Simulation summary

CdSnTe₂ (P3m1) / rVV10 / computed Eg (direct): 0.964 eV
Tl2MgSiS4 (I-42m), on the lattice of K2MgSiS4 / HSE06 / computed Eg (direct): 1.524 eV
Al₄As₄HgSe (R3m), at the lattice parameters of HgGa₄As₄Se / SCAN+rVV10 / computed Eg (direct): 1.419 eV
solid hydrogen peroxide (HO) (P4₁2₁2), P = 4 GPa / MGGAC / computed Eg (direct): 6.096 eV
Ca₂GeI₆ (R-3m), at the lattice parameters of Sr₂GeI₆ / HSE06+D3(BJ) / computed Eg (direct): 2.790 eV
In₂N₄ScY (Pmm2), -1% [001] uniaxial strain / PBEsol / computed Eg (direct): 1.629 eV
ordered Sr₀.₂₅Ba₀.₇₅S (P4/mmm) / PBEsol / computed Eg (direct): 2.026 eV
MgPb₃S₄ (Amm2) / r2SCAN0+SOC (remark: doubtful: the k-points may have missed a band edge, or a crossing of bands) / computed Eg (direct): 2.158 eV
ordered Sr₀.₅Ca₀.₅O (I4₁/amd), +3% [110] uniaxial strain / LDA / computed Eg (direct): 3.232 eV
CdMg₂O₄Zn (P-4m2) / PBEsol+D3(BJ) / computed Eg (direct): 1.297 eV
Ca₄Cs₂KRbSb₄ (I4mm), -1% [100] uniaxial strain / HSE06 / computed Eg (direct): 2.245 eV
BiCuOTe (P4/nmm) / HSE06 / computed Eg (direct): 0.776 eV
Al₂As₂GaSb (I-4m2) / r2SCAN / computed Eg (direct): 1.381 eV
Cd4BeTe5 (R3m) / PBEsol / computed Eg (direct): 0.882 eV
ordered Cd₀.₇₅Zn₀.₂₅Se (R3m) / LDA / computed Eg (direct): 0.426 eV
CsKPRb (F-43m) / PBEsol+D3 / computed Eg (direct): 1.343 eV
Ge₂NbO₈Sc (I-4m2) / HSE06 / computed Eg (direct): 5.066 eV
ordered Mg₀.₅Zn₀.₅Se (R3m), -3.6% biaxial (0001) strain at constant perpendicular cell length / GLLB-SC / computed Eg (direct): 3.238 eV
molybdenum(IV) telluride (MoTe₂) (P-6m2) / rVV10 / computed Eg (direct): 0.997 eV [observed: MoTe2 (P63/mmc): smallest direct gap 1.06 eV (spectroscopic ellipsometry)]
AlAuS₂ (Pccm) / HSE06+D3(BJ) / computed Eg (direct): 2.623 eV
stannite CdCu₂SiTe₄ (I-42m), -2% [100] uniaxial strain / HSE06 / computed Eg (direct): 1.288 eV / strain energy Es: 1.439 meV/atom / σ (uniaxial, tension positive): -0.799 GPa
Ba₂O₆TaTl (Fm-3m), -0.8% [001] uniaxial strain / HSE06 / computed Eg (direct): 4.340 eV / strain energy Es: 0.516 meV/atom / σ (uniaxial, tension positive): -1.404 GPa
GeSi3C4 (P-4m2), +1.5% uniaxial strain along [001] / HSE06 / computed Eg (direct): 2.414 eV
MgSSeZn (Pmm2) / GW (G0W0@HSE06) / computed Eg (direct): 3.917 eV
S₂Se₃Te₂Zn₇ (R3m) / HSE06 / computed Eg (direct): 1.284 eV / harmonic average of the effective mass of holes over crystal directions: 0.318 m0
Pt₂S₄Se₂Sn (P3m1) / HSE06+D3(BJ) / computed Eg (direct): 1.506 eV / GH: 37.62 GPa / Young's modulus (Voigt–Reuss–Hill average): 92.58 GPa / elastic constant C11: 200.7 GPa / elastic constant C12: 58.66 GPa / elastic constant C13: 30.86 GPa
potassium silyl (KSiH₃) (P2₁/m), at the lattice parameters of RbSiH₃ / HSE06 / computed Eg (direct): 3.117 eV
ordered BaSe₀.₂₅Te₀.₇₅ (Pmmm) / r2SCAN0+SOC / computed Eg (direct): 2.978 eV
BaCa₂OSb₂Sr (I4mm), ε_biax = -2.4% in the (001) plane / PBEsol / computed Eg (direct): 0.422 eV
CdSe₃Zn₂ (P3m1), P = 4.5 GPa / GW (G0W0@r2SCAN) / computed Eg (direct): 2.174 eV
Cd₂MgTe₅Zn₂ (I-4m2) / r2SCAN / computed Eg (direct): 1.664 eV
CaKSb (P4/nmm) / r2SCAN / computed Eg (direct): 2.117 eV